Simulation summary

According to DFT (PBE), Sr₃NBi (#221) has a largest normal-mode wavenumber at the simulation cell's Brillouin-zone center of 359.8 cm^-1.
According to DFT (PBE), Ge₂SbAuTe₅ (#156) has an a-axis lattice constant of 4.248 angstrom, a c-axis lattice parameter of 16.09 angstrom, a density of 7.279 g/cm³, an average nearest-neighbour interatomic distance of 2.945 angstrom and a closest atom–atom distance of 2.816 angstrom.
At the SCAN level, MoWGeSi₃ (#38) shows a calculated energy gap of 0.00 eV.
According to DFT-LDA, InGaSe2 (R3m) has a bulk modulus of 30 GPa.
At the DFT (PBEsol) level, a neutral Ca-on-Ni antisite in C15 CaNi2 (Fd-3m) (24-atom cell) shows an avg. 1NN radial relaxation around the defect (+ outward, − inward) of 0.114 angstrom and a largest displacement of a host atom of 0.127 angstrom.
At the DFT (PBEsol) level, the CaLi₄N₂(110) surface (#141) (film thickness 5.3 Å) shows a work function φ of 2.54 eV.
According to DFT (PBE), GaAlScLaO₆ (#146) (remark: doubtful) has a conduction-band effective mass of 2.87 m_0.
According to PBE+D3, a nanosheet of BiSbI₆ (#146) (2-layer stack) has an ionization potential (IP) of 6.14 eV.
According to DFT (PBE), the GeSiCSn(11-20) surface (#156) (film thickness 5.6 Å) has a work function φ of 4.87 eV.
At the r2SCAN meta-GGA level, the GaAu(001) surface (#62) (film thickness 12.6 Å) (remark: doubtful) shows a density of states within about 0.2 eV of the Fermi energy of 0.308 states/eV per atom.
According to DFT (PBEsol), diaspore (HAlO₂) (#62) has an a-axis lattice constant of 9.427 angstrom, a unit-cell edge length b of 2.850 angstrom, a c-axis lattice parameter of 4.359 angstrom, a density of 3.402 g/cm³, an average nearest-neighbour interatomic distance of 1.370 angstrom and a closest atom–atom distance of 1.049 angstrom. Measurements on it find a = 9.425 Å (Pbnm b is Pnma a, on the paper's own axes) and a density of 3400 kg/m³ (diaspore, α, 298 K).
According to DFT (PBEsol), the B₃AlP₂As₂(010) surface (#8) (film thickness 3.4 Å) has a surface energy γ of 0.77 J m⁻².
At the LAK level, Ge substituting for P in TlInP2S7 (C2) (25% Ge) shows a total spin magnetic moment of the cell of 1 Bohr magnetons and a maximum site-projected spin moment of 0.326 Bohr magnetons.
At the PBE+D3(BJ) level, a neutral Se interstitial in Pt5S2Se8 (P-3m1) (45-atom cell) shows a largest displacement of a host atom of 0.692 angstrom.
According to optB88-vdW, ordered PtGe₀.₅Si₀.₅ (#31) has a density of states within about 0.2 eV of the Fermi energy of 0.243 states/eV per atom.
According to DFT (PBE), Se substituting for O in La6In2CO (P4/mmm) (1 in 4) has a ΔE_sub of 3.23 eV.